DFT results

crystal  symmetry  functional  atomic volume [Å^3/atom]  lab value
RbMgAs  P213  r2SCAN  31.4  -
Co3MnO4  R-3m  r²SCAN+U  10.0  -
Sr2Fe2N3  C2/c  PBE  17.1  -
FeOCl-type zirconium nitride iodide  -  r²SCANh  25.1  -
MnNi6GeTe  Amm2  r²SCAN+rVV10  13.3  -
Nb4SnB4  Immm  PBE  12.9  -
(NH4)2BeF4  Pnma  r²SCAN+rVV10  7.5  volume = 7.87 Å³/atom (diffraction)
Ac2TiMoO6  P21/c  r²SCAN+U  13.6  -
CdTe (cadmium(II) telluride)  -  r2SCAN  35.2  volume = 34.01 Å³/atom (diffraction)
ordered Sn0.2Ge0.8Te  I4/mmm  r²SCAN+rVV10  27.4  -
Ba2BiAcO6  Fm-3m  r2SCAN  18.1  -
Mn2CuAl  P4/nmm  r²SCAN+rVV10  13.2  -
LuSbO4  I41md  r2SCAN  12.8  -
Sc2VSi2  Immm  PBE  17.7  -
Pb2CoTeO6  C2/m  r2SCAN  12.9  Pb2CoTeO6 (Fm-3m): volume = 12.82 Å³/atom (diffraction)
KCr2H7  Amm2  r2SCAN  10.8  -